Simulation summary

Compound	Symmetry	System	Functional	Atomic volume [Å³ per atom]	measured
Bi6AlIn5	P-4m2, no. 115	-	LDA	28.4	-
Ni3Au	Imm2	-	GGA-PBEsol	12.2	-
SnO2	P3221, no. 154	-	PET-MAD-S 1.6 (machine-learned potential)	16.8	SnO2 (P42/mnm): volume 11.91 Å³/atom (diffraction)
alpha-Al2O3	R-3c	at 10 GPa	LDA	8.0	Al2O3 (R-3c) at ambient pressure: volume 8.47 Å³/atom (diffraction)
Al2AsSb	P-4m2, no. 115	-	r²SCAN	26.1	-
GeSb2Se2Te2	I-4m2, no. 119	-	GGA-PBE	29.1	-
TiO2	P42/nmc, no. 137	-	AM05	9.7	TiO2 (P42/mnm): volume 10.40 Å³/atom (diffraction)
Al3YN4	C2/m, no. 12	-	SevenNet-0+D3(BJ) (machine-learned potential)	10.2	-
CdMgS2	R3m, no. 160	under biaxial strain of +1.5% in the (10-10) plane	GGA-PBEsol	24.0	-
Ti3HfSi3Ge	Pm, no. 6	under biaxial strain of +1.2% in the (010) plane	GGA-PBE	16.1	-
InCuSe2	Pmn21, no. 31	-	GGA-PBE	25.6	InCuSe2 (I-42d): volume 24.26 Å³/atom (diffraction)
Ca6SnGeO2	P4/mmm	-	GGA-PBEsol	21.1	-
CuAuO2	R-3m	at 6 GPa	MS2	11.2	-
Cs2GeI6	Fm-3m, no. 225	-3.6% [110] uniaxial strain	r²SCAN	43.1	-
HfSr2GeO6	Fm-3m, no. 225	external pressure of 5 GPa	TPSS	12.1	-
KNaSbNbO6	Pmmm, no. 47	-	GGA-PBE	12.7	-
4H-SnS2	-	-	PET-OMat-S+D3(BJ) (machine-learned potential)	22.7	-
Pt2CaP2	I4/mmm, no. 139	-	r²SCAN	16.9	-
CoNiCuAl3	Amm2	-	LDA	11.6	-
In2Al2As3Bi	Pm, no. 6	-	TPSS	28.3	-
AlGa2In2Sb5	R3m, no. 160	-	PET-OMat-S (machine-learned potential)	32.7	-
TiHfPb2O6	P4/mmm, no. 123	-	GGA-PBE	13.5	-
SnCd3S4	Pm-3m, no. 221	-	GGA-PBEsol	20.4	-
GaIn3Te2Se2	F222, no. 22	under biaxial strain of -1.5% in the (010) plane	GGA-PBE	29.8	-
cubic TiSrO3	-	under biaxial strain of +1% in the (001) plane	GGA-PBEsol	12.0	unstrained TiSrO3 (Pm-3m): volume 11.85 Å³/atom (diffraction)
MgCdZn2Te4	P-4m2	-	r²SCAN	31.5	-
AlGaSc2O6	Cm, no. 8	external pressure of 7.5 GPa	GGA-PBE	10.8	-
alpha-HFeO2	-	NSP calculation	GGA-PBE	7.6	HFeO2 (Pnma): volume 8.63 Å³/atom (273 K, diffraction)
Sn3SiGe4	P3m1	-	GGA-PBE	27.9	-
half-Heusler LiInGe	F-43m	-	GGA-PBEsol	20.7	-
Cu2Co3	P3m1, no. 156	under biaxial strain of -1% in the (0001) plane	MEAM (force field)	11.3	-
19H-SiC	P3m1	-1.5% biaxial strain in the (0001) plane	Tersoff (force field)	10.1	unstrained SiC (P3m1): volume 10.34 Å³/atom (diffraction)